DFT results

With r2SCAN meta-GGA, we obtain for Zr2ZnAs (P21/m) a volume of 19 A^3/atom.
With DFT (PBEsol), we obtain for Th3P4-type La3Te4 a volume of 31 A^3/atom. Measurements on La3Te4 (I-43d) find a volume of 31.79 Å³/atom (diffraction).
Calculations on InAlO2 (R-3m) with r2SCAN meta-GGA yield a volume of 12 A^3/atom.
With r2SCAN meta-GGA, we obtain for Cs2CeCl6 (Fm-3m) a volume of 34 A^3/atom. When Cs2CeCl6 (P-3m1) is measured, the volume is 32.48 Å³/atom (diffraction).
With r2SCAN meta-GGA, we obtain for Ca2Ga2O5 (Ima2) a volume of 12 A^3/atom.
Calculations on RaMg2Sb2 (P-3m1) with r2SCAN+rVV10 yield a volume of 33 A^3/atom.
With r2SCAN meta-GGA, we obtain for ZrMnAl (Amm2) a volume of 17 A^3/atom.
Calculations on Hg2CdTe2S (Imm2) with r2SCAN+rVV10 yield a volume of 31 A^3/atom.